Q: What does LAK give for AsO7VZn2 (C2/m) (remark: doubtful: it includes the strain energy of another functional's geometry)?
A: The formation enthalpy is -1.96 eV atom⁻¹.

Q: What does PET-OMat-S (machine-learned potential) give for LaPd5 (P6/mmm)?
A: The formation enthalpy is -0.58 eV atom⁻¹.

Q: What does DFT (PBEsol) give for SiTi (F-43m)?
A: The formation enthalpy is 0.68 eV atom⁻¹.
When SiTi (Pnma) is measured, the formation enthalpy is -159 kJ/mol, or -0.824 eV/atom.

Task: estimate the DFT (LDA) result for MoSi8W3 (C2/m) (remark: doubtful: it includes the strain energy of another functional's geometry).
Answer: formation enthalpy -0.46 eV atom⁻¹

Q: What does revTPSS give for CNNbTi (R3m)?
A: The formation enthalpy is -1.20 eV atom⁻¹.

Task: estimate the DFT (r2SCAN) result for a two-dimensional structure of Ga2SSe.
Answer: formation enthalpy -0.72 eV atom⁻¹

Task: estimate the TPSS result for HfO4Si (R-3m) (remark: doubtful: it includes the strain energy of another functional's geometry).
Answer: formation enthalpy -2.54 eV atom⁻¹
When HfO4Si (I41/amd) is measured, the formation enthalpy is -2050 kJ/mol, or -3.542 eV/atom (powder, 298 K, drop solution calorimetry).

Task: estimate the DFT (PBEsol) result for LaO2S2Ta (R-3m).
Answer: formation enthalpy -1.87 eV atom⁻¹

Task: estimate the DFT (PBEsol) result for KO2Sb (R-3m) (remark: doubtful: it includes the strain energy of another functional's geometry).
Answer: formation enthalpy -1.39 eV atom⁻¹

Task: estimate the SevenNet-0 (machine-learned potential) result for AlCu2O4Sc (P-3m1).
Answer: formation enthalpy -2.19 eV atom⁻¹

Task: estimate the DFT (r2SCAN) result for NO4Sc (I41/amd) (remark: doubtful: it includes the strain energy of another functional's geometry).
Answer: formation enthalpy -1.48 eV atom⁻¹

Q: What does DFT (r2SCAN) give for O3-type CoNaO2?
A: The formation enthalpy is -1.63 eV atom⁻¹.

Q: What does DFT (PBEsol) give for Ge3Si (P-6m2)?
A: The formation enthalpy is 0.02 eV atom⁻¹.

Q: What does DFT (PBEsol) give for PbGe11 (P3m1)?
A: The formation enthalpy is 0.09 eV atom⁻¹.

Task: estimate the DFT (PBE) result for GeIn2S2Te2 (Imm2).
Answer: formation enthalpy -0.18 eV atom⁻¹

Task: estimate the PBE+U result for F5LiMn (C2/c).
Answer: formation enthalpy -2.72 eV atom⁻¹

Q: What does r²SCAN+D3(BJ)-ATM give for NbS2Se2Ta (P3m1) (remark: doubtful: it includes the strain energy of another functional's geometry)?
A: The formation enthalpy is -1.11 eV atom⁻¹.

Task: estimate the rSCAN result for C8SiTi7 (P3m1) (remark: doubtful: it includes the strain energy of another functional's geometry).
Answer: formation enthalpy 0.25 eV atom⁻¹

Task: estimate the PBE+D3(BJ) result for ReSTe (P-6m2).
Answer: formation enthalpy -0.06 eV atom⁻¹

Task: estimate the DFT (r2SCAN) result for AsBiMnSr (I4/mmm) (remark: doubtful: it includes the strain energy of another functional's geometry).
Answer: formation enthalpy -0.82 eV atom⁻¹

Q: What does SevenNet-l3i5 (machine-learned potential) give for Al2LaO6Sc (Imm2)?
A: The formation enthalpy is -3.21 eV atom⁻¹.

Task: estimate the DFT (PBEsol) result for half-Heusler HfPtGe (F-43m).
Answer: formation enthalpy -0.98 eV atom⁻¹

Task: estimate the DFT (PBE) result for Fe3Tb3Zn (Cmcm).
Answer: formation enthalpy -0.06 eV atom⁻¹

Q: What does DFT (PBEsol) give for Hf3Zn (Pmm2)?
A: The formation enthalpy is 0.02 eV atom⁻¹.